Al1 N2 Y1 (P4/mmm); PBEsol; density 5.003 g/cm^3; mean nearest-neighbor separation 2.277 angstrom; a 3.239 angstrom; c lattice constant 4.554 angstrom; ⟨d_NN⟩ (Al site, 6-fold coordination) 2.286 angstrom
Sn2ZrTiO6 (Pmm2); r2SCAN; calculated VBM–CBM gap 1.81 eV
Al3 As5 Ga3 P1 (P3m1); LDA (remark: without LO-TO splitting); highest-frequency Γ mode without LO–TO splitting 437 1/cm
diamond cubic Si (Fd-3m); PBE; a 5.475 angstrom; density 2.273 g/cm^3; mean nearest-neighbor separation 2.371 angstrom; vs experimental value: a = 5.43 Å (diamond, 300 K), density = 2.3296 g/cm³ (near STP)
Re1 S2 Se2 W1 (P6̄m2), +1.5% biaxial strain in the (0001) plane; r2SCAN+D3(BJ); a 3.236 angstrom; c lattice constant 12.66 angstrom; density 8.560 g/cm^3; mean nearest-neighbor separation 2.469 angstrom; minimum distance from W to its nearest neighbors 2.422 angstrom; largest W–ligand distance in the first coordination shell 2.422 angstrom
N5 Nb4 V1 (P6̄m2), +2% biaxial strain in the (0001) plane, other dimensions held; PET-OMat-S (machine-learned potential); ΔE vs. the undeformed cell 18.71 meV per atom; average of the two in-plane principal stresses (tension taken as positive) 13.41 GPa
O6 Pb2 Ti1 Zr1 (I4/m), +1% biaxial strain in the (110) plane; PBEsol; average volume per atom 13.1 Å3/atom
Al4 N3 P1 (P6̄m2); PET-OMat-S+D3(BJ) (machine-learned potential) (remark: without LO-TO splitting); highest-frequency Γ mode without LO–TO splitting 928 1/cm
Ga7 In1 P8 (P3m1), +3% biaxial strain in the (0001) plane, other dimensions held; LDA (remark: doubtful); ΔE vs. the undeformed cell 22.12 meV per atom
D023 ZrAl₃ (I4/mmm); r2SCAN; average volume per atom 17.2 Å3/atom; vs experimental value: volume = 17.26 Å³/atom (diffraction)
wurtzite ZnS (P6₃mc); PBE; average volume per atom 20.2 Å3/atom; vs experimental value: volume = 19.81 Å³/atom (diffraction)
alumotantite (AlTaO₄), +1.6% biaxial strain in the (010) plane; HSE06; calculated smallest valence-to-conduction band gap at the same k-point 5.065 eV
Ba1 Ca1 O6 Sn2 (P4/mmm), on the lattice of BaPbSn2O6; PBE0@PBE; calculated smallest valence-to-conduction band gap at the same k-point 3.635 eV
C1 N1 Zr2 (P4/mmm); PET-MAD-S 1.6 (machine-learned potential); formation energy -1.57 eV/atom
Fe6 Nb1 O16 Pb4 (C2); PBE+U; maximum local spin moment 4.190 Bohr magnetons
Ag1 Au2 Sn1 (Pmm2); LDA; electronic DOS in a window of about ±0.2 eV centered on the Fermi energy 0.296 states/eV per atom
Ni1 Pt1 (R3̄m), +2% biaxial strain in the (0001) plane; PBEsol; magnetic moment per atom 0.52 μB/atom; vs experimental value: unstrained Ni0.5Pt0.5 (alloy, Fm-3m): saturation moment per atom = 0.22 μB (average moment per atom)
Co3 Ni2 Si10 (Immm), -2% biaxial strain in the (001) plane; r2SCAN; average volume per atom 12.3 Å3/atom
Be1 Cl2 (P3̄m1); GW (G0W0@PBE); calculated smallest valence-to-conduction band gap at the same k-point 8.526 eV
Ba2 O6 Sn1 Ti1 (Pmm2), at 3 GPa; PBE; average volume per atom 13.6 Å3/atom
Ag1 Br1 (Fm3̄m), on the lattice of AgCl; PBE; harmonic mean of the directional hole effective masses 0.483 m0; vs experimental value: unstrained Ag1 Br1 (Fm-3m): hole mass = 0.79 m_e (single crystal, polaron mass; one of two values from band anisotropy, cyclotron resonance)
H6 Na3 O7 Ta1 (R3), +2.4% biaxial strain in the (0001) plane, other dimensions held; PBEsol (remark: doubtful); harmonic mean of the directional hole effective masses 5.308 m0
MgCdCa8Se10 (P3m1); r2SCAN; formation energy -1.92 eV/atom
Al1 O6 Sc1 Y2 (P6̄m2); PBE; calculated smallest valence-to-conduction band gap at the same k-point 3.098 eV